Calculated properties

At the PBE0 level, Al1 In1 O6 W1 (P3̄1c, No. 163) (+2.4% biaxial strain in the (11-20) plane) shows a calculated electronic band gap of 4.7 eV.
At the MS2 level, Ni4 Pt1 (I4/m, No. 87) (+2.4% biaxial strain in the (001) plane) shows a magnetic moment of 0.7 μ_B/atom.
According to HSE06+D3(BJ), Nb2 Ni1 S4 Se2 (C2/m, No. 12) has a calculated electronic band gap of 0.0 eV.
According to r²SCAN+SOC, O8 Sc1 Ta2 V1 (P2, No. 3) (-3% biaxial strain in the (001) plane) has a maximum local spin moment of 1.814 Bohr magnetons and a maximum absolute site-resolved orbital moment m_orb of 0.040 Bohr magnetons.
According to LAK, LaAgSbF (P4/nmm) (on the lattice of LaAgAsF) has a density of states within about 0.2 eV of the Fermi energy of 0.027 states/eV per atom.
According to DFT-PBEsol, Ag1 Cu5 (P2/m, No. 10) has a density of states within about 0.2 eV of the Fermi energy of 0.281 states/eV per atom, a Voigt–Reuss–Hill shear modulus of 48.10 GPa, a Young's modulus (Voigt–Reuss–Hill average) of 130.9 GPa, a νH of 0.360, a vL (polycrystal) of 4.796 km s⁻¹ and a polycrystalline transverse sound velocity of 2.241 km s⁻¹.
As measured, unstrained Ag1 Ga1 S2 (chalcopyrite, I-42d) has a refractive index of 2.32. At the HSEsol level, Ag1 Ga1 S2 (R3m, No. 160) (on the lattice of AgAlS2) shows a strong-absorption onset (α = 10 μm⁻¹) of 3.132 eV, a reflectivity R(λ = 589 nm) of 25.96 %, an index of refraction at 589 nm of 3.077, an extinction coefficient κ (λ = 589 nm) of 0.043, an index of refraction at 193 nm of 2.231 and an extinction coefficient κ (λ = 193 nm) of 1.709.
At the SevenNet-l3i5 (machine-learned potential) level, MnNi3 (I4/mmm) shows an enthalpy of formation of -0.1 eV/atom.
According to DFT-PBEsol, As2 Ga3 Li1 Se2 (P4̄m2, No. 115) has a wavenumber of the lowest-lying optical phonon at the Brillouin zone centre (negative if imaginary) of 53.18 1/cm.
According to DFT-HSE06, Ba2GeSe4 (P21/m) (+3% biaxial strain in the (100) plane, other dimensions held) has a calculated electronic band gap of 2.5 eV.
When unstrained PtMn (P4/mmm) is measured, the band gap is 0 eV (metallic, no gap). According to DFT-HSE06, L10 PtMn (+1% biaxial strain in the (100) plane) has a calculated electronic band gap of 0.0 eV.
At the DFT-PBEsol level, C13H11Br2N2Sb (Cm) (-1% biaxial strain in the (001) plane) shows a total energy per atom referenced to zero strain of 0.083 meV per atom and a ⟨σ∥⟩ (tension positive) of -0.095 GPa.